DFT results

With r2SCAN, we obtain for tetragonal As2BaNiV in I-4m2 (constrained to the BaVNiP2 lattice) (remark: without LO-TO splitting) a highest phonon wavenumber at q = 0 (without LO–TO splitting) of 340 cm-1.
With LDA, we obtain for hexagonal MgS in P6_3mc (P63mc symmetry prior to optimization) a cell volume per atom of 21.9 A^3/atom. In the lab, MgS (Fm-3m) shows a volume of 17.61 Å³/atom (diffraction).
With r2SCAN, we obtain for monoclinic Pd3PtTe4 in C2/m a near-Fermi-level density of states (DOS, window half-width ≈ 0.4 eV) of 0.504 states/eV per atom, a Hill-averaged shear modulus G_H of 18.27 GPa, a Young's modulus (Voigt–Reuss–Hill average) of 51.91 GPa, an ω_max(Γ) of the simulation cell of 163.3 cm-1, an E_mix (ref. PdTe and PtTe, both P63/mmc) of -8.575 meV/atom and a polycrystalline Poisson's ratio ν (Hill average) of 0.420.
Calculations on rhombohedral Bi2S4Sr in R-3m with HSE06 yield a calculated lowest direct band-gap energy E_dir of 1.759 eV.
Calculations on orthorhombic N4Ti3W in Cmm2 with r2SCAN yield a cell volume per atom of 9.8 A^3/atom.
Calculations on trigonal Hf2S2SeTe in P3m1 (constrained to the Ti2S2SeTe lattice) with r2SCAN+rVV10 yield a near-Fermi-level density of states (DOS, window half-width ≈ 0.2 eV) of 0.247 states/eV per atom.
Calculations on Lu2SiGeS2 in P-4m2 with PBEsol yield a near-Fermi-level density of states (DOS, window half-width ≈ 0.4 eV) of 0.299 states/eV per atom, an ω_max(Γ) of the simulation cell of 321.8 cm-1 and an E_mix (ref. LuGeS and LuSiS, both P4/nmm) of 3.752 meV/atom.
Calculations on trigonal Ca2Cl2S in P-3m1 with vdW-DF3-opt2 yield a hole effective mass (harmonic mean over directions) of 0.961 m_e.